Calculated properties

crystal, space group, case, measured, theory, remark, result
6H-SiC, P63mc, "Cr substituting for Si (site 3 of 3), 1 in 24", -, optB88-vdW, doubtful: it includes the strain energy of another functional's geometry, energy of substitution 2.5 eV
GaSi₃C₃N, #6, "neutral Ga vacancy defect (v_Ga), calculated in a cell of 32 atoms", -, r²SCAN, -, net spin magnetic moment per cell 2.969 Bohr magnetons; max. atomic spin moment ms 0.511 Bohr magnetons
PtPd3Cu3, R-3, "neutral Pd-on-Pt antisite, 28-atom cell, from the pure elements", -, MS0, doubtful: it includes the strain energy of another functional's geometry, defect formation enthalpy ΔHf 0.1 eV
(101̄0) Al₄MgSr surface, #191, 8.0 Å thick, -, r²SCAN, doubtful, DOS within ~0.2 eV of EF 0.463 states/eV per atom
Nb₄HfC₃, #194, "Zr replacing Hf (Zr_Hf), 25% Zr substitution", -, HSE06, -, DOS within ~0.4 eV of EF 0.397 states/eV per atom
ordered HfS₀.₅Se₁.₅, #156, "Bi replacing Hf (Bi_Hf) (next to 6 Se), 1 out of 8", "undoped HfS0.5Se1.5 (alloy, P-3m1): band gap 1.35 eV (300 K, optical absorption edge)", r²SCAN, doubtful, calculated largest spacing between adjacent energy levels near the Fermi level 0.927 eV
Fe9PtNi2, P4/mmm, "neutral Fe vacancy (next to 4 Fe and 4 Ni), 24-atom cell", -, PBEsol+DMFT, -, long-time d-shell moment in the paramagnet (maximum over sites) 2.197 Bohr magnetons; maximum short-time (τ = 0) d-shell moment 2.582 Bohr magnetons
wurtzite-derived zinc silicon nitride, -, "Ta replacing Zn (Ta_Zn), 1 out of 8", -, RS-DDH, doubtful, calculated largest spacing between adjacent energy levels near the Fermi level 3.120 eV; net spin magnetic moment per cell 1 Bohr magnetons; max. atomic spin moment ms 0.549 Bohr magnetons
HfZrAg2, -, "(110) film, about 7 Å thick, with Lu for the outermost Zr", -, HISS, -, calculated electronic band gap 0.0 eV
In₅AgS₄Se₄, #111, "Al replacing In (Al_In) (next to 2 S and 2 Se), 1 out of 10", -, HSE06, -, calculated largest spacing between adjacent energy levels near the Fermi level 1.225 eV; calculated E_LUMO − E_HOMO 1.225 eV
TiHf₅C₃N₃, #156, "B replacing N (B_N) (site 2 of 3), 1 out of 9", -, r²SCAN, -, energy of substitution 2.1 eV
(100) uranium oxyselenide surface, #129, 5.7 Å thick, -, r²SCAN, doubtful: it includes the strain energy of another functional's geometry, E_surf 0.8 J m⁻²